delta-TiCu [P4/mmm] / GGA-PBE / resistivity times mean free path, ρλ (in the basal plane) 4.801 10⁻¹⁶ Ω m² / resistivity times mean free path, ρλ (along c) 7.379 10⁻¹⁶ Ω m²
Pt₂Cu₃ [P-3m1] / PET-OMAD-S (machine-learned potential) / volume 14.8 Å³ per atom
alpha-Ti [P6₃/mmc], 3 GPa / r²SCAN (remark: doubtful) / mean Fermi velocity 3.068 10⁵ m/s
BaAlSiH [P3m1] / r²SCAN / volume 21.2 Å³ per atom
Ge₂SiC [P-4m2], +1.5% equibiaxial strain in (001) / GFN1-xTB (tight binding) / density of states within about 0.2 eV of the Fermi level 0.085 states/eV per atom / energy relative to the unstrained cell 3.794 meV/atom / mean in-plane stress, positive in tension 2.238 GPa
delta′-NbN [P6₃/mmc], +2% biaxial (0001) strain at constant perpendicular cell length / GGA-PBEsol / resistivity at 300 K 16.7 μΩ cm [lab value: unstrained NbN (cubic, Fm-3m): resistivity 58 μΩ cm]
Ta2CSi [Pmm2] / MACE-MPA-0 (machine-learned potential) / lowest optical phonon at the zone centre (negative if imaginary) 74.51 cm⁻¹
argutite (GeO₂), 8 GPa / rigid-ion Morse (force field) / volume 9.2 Å³ per atom [lab value: GeO2 (P42/mnm) at ambient pressure: volume 9.22 Å³/atom (diffraction)]